First-principles data

ScBN2 in P-3m1 by rev-vdW-DF2 → crystallographic density Dx 3.515 g/cm3, average nearest-neighbour interatomic distance 1.843 Å, lattice parameter a 2.934 Å, unit-cell edge length c 10.62 Å, avg. NN distance at the Sc site (3 neighbors) 1.929 Å
TaSSe in P-6m2, No. 187 by SevenNet-0 (machine-learned potential) (remark: doubtful: it includes the strain energy of another functional's geometry) → enthalpy of formation -0.9 eV/atom
VNiSi in F-43m, No. 216, on the lattice of TaNiSi by LDA → magnetic moment per atom 0.3 μB/atom
Ru7Co in Amm2, +1% uniaxial strain along [001] by PET-OMat-S (machine-learned potential) → ΔE vs. the undeformed cell 1.801 meV atom⁻¹, uniaxial stress σ (positive in tension) 4.191 GPa
VMoC2 in R-3m, No. 166 by PBEsol → enthalpy of formation -0.2 eV/atom
fluorite-type LaH2 in Fm-3m by PET-OMat-S (machine-learned potential) → vL (polycrystal) 4.466 km s⁻¹, polycrystalline transverse sound velocity 2.460 km s⁻¹, Debye temperature (elastic) 330.6 K [experiment: Debye temperature 348 K (calorimetric, low-temperature heat capacity)]
K2PdPbO4 in I-4m2, No. 119 by PBE → average volume per atom 16 Å³ per atom
B-type Sc2O3, +3% uniaxial strain along [001] by PBEsol → computed minimum direct band gap 3.685 eV [experiment: unstrained Sc2O3 (Ia-3): band gap 5.7 eV]